Simulation summary

MgNaAgSnS₄ [I-4], +2.4% uniaxial strain along [001], other dimensions held; TASK; computed minimum direct band gap 2.648 eV
ZnSnSb₂ [I-42d]; HSE; computed minimum direct band gap 0.499 eV; vs experiment: band gap = 0.4 eV (chalcopyrite)
MgZn₂S₂Te [Imm2]; r²SCAN; computed minimum direct band gap 1.829 eV
MgPb₃Sn₂Te₆ [C2/m]; PBEsol0+SOC; computed minimum direct band gap 0.892 eV
Mg₃ZnO₄ [C2/m]; r²SCAN; computed minimum direct band gap 4.526 eV
Rb2AuH5 [I4mm], +1.2% biaxial strain in the (001) plane; HSE; computed minimum direct band gap 2.602 eV; strain energy per atom 0.392 meV/atom; mean in-plane normal stress in the tension-positive convention 0.255 GPa
Ga3P2Sb [Imm2]; GGA-PBEsol; computed minimum direct band gap 0.653 eV; vs experiment: Ga3P2Sb (alloy, F-43m): band gap = 1.65 eV (film)
Ti₃N₂O₃ [Cmcm]; HSE; computed minimum direct band gap 2.853 eV
Sc₂YAl₂N₅ [R3m], +3% biaxial strain in the (0001) plane, other dimensions held; HSE; computed minimum direct band gap 2.436 eV; strain energy per atom 31.30 meV/atom; mean in-plane normal stress in the tension-positive convention 14.70 GPa
GaAlN₂ [R3m]; HSE; computed minimum direct band gap 4.020 eV
Ge₄SSeTe₂ [R3m]; HSE; computed minimum direct band gap 1.241 eV
KNa2Sb [Fm-3m]; HSE06@PBE; computed minimum direct band gap 1.448 eV; vs experiment: band gap = 1.0 eV (cubic, AlCu2Mn type, p-type)
LiSbO2 [C2/c]; DD-r2SCANH; computed minimum direct band gap 4.651 eV
Ba₂AuP [Fm-3m]; HSE; computed minimum direct band gap 1.326 eV
Sr4MgTe5 [R-3m], on the lattice of Ca4MgTe5; rev-vdW-DF2; computed minimum direct band gap 2.111 eV
C₃S₂ [Cmce], at 0.5 GPa; HSE06+D3; computed minimum direct band gap 2.696 eV
Rb₄H₄TeSSe₂ [Cm], on the lattice of Cs4H4TeSSe2; r²SCAN; computed minimum direct band gap 2.948 eV
Mg₃ZnSi₂O₈ [Cm], +1% uniaxial strain along [001]; GGA-PBEsol; computed minimum direct band gap 3.688 eV
Ba₃Y₂S₆ [I4/mmm]; DD-r2SCANH; computed minimum direct band gap 3.209 eV
BiPO₄ [Cmcm]; r2SCAN+rVV10; computed minimum direct band gap 4.642 eV
NaLuRuH₆ [F-43m]; LDA; computed minimum direct band gap 2.521 eV
SrCaNI [P-3m1]; HSE; computed minimum direct band gap 3.145 eV
InAl₂N₃ [Cmc2₁]; evGW0@r2SCAN; computed minimum direct band gap 3.824 eV
Au₂S [Pn-3m], -0.8% uniaxial strain along [111]; DD-r2SCANH; computed minimum direct band gap 3.245 eV
Ag₂HgGeSe₂Te₂ [Fmm2]; HSE; computed minimum direct band gap 0.263 eV
Cd3PCl3 [Pm]; HSE; computed minimum direct band gap 2.049 eV; hole effective mass mh* harmonically averaged over directions 0.400 m0; G_VRH 7.60 GPa; Hill-averaged Young's modulus 20.27 GPa; ν (Hill average) 0.333; vL (polycrystal) 2.918 km s⁻¹
RbMg₄P₂As [P4/mmm]; LDA; computed minimum direct band gap 1.387 eV
In₂Sb₂S₃Se₃ [R3m], -2% biaxial strain in the (0001) plane; DSH; computed minimum direct band gap 1.484 eV
LiNbO3-type MgSiO₃; LDA; computed minimum direct band gap 5.647 eV; vs experiment: MgSiO3 (enstatite, Pbca): band gap = 8.8 eV (300 K, normal-incidence specular reflectance)
BaSO₄ [I4₁/amd]; HSEsol; computed minimum direct band gap 7.234 eV
Al₆Si₅ [R-3c], -1.6% biaxial strain in the (0001) plane; rev-vdW-DF2; computed minimum direct band gap 0.854 eV
CsLiI₂ [P4/nmm], +3% uniaxial strain along [001], other dimensions held; GW (G0W0@r2SCAN); computed minimum direct band gap 5.994 eV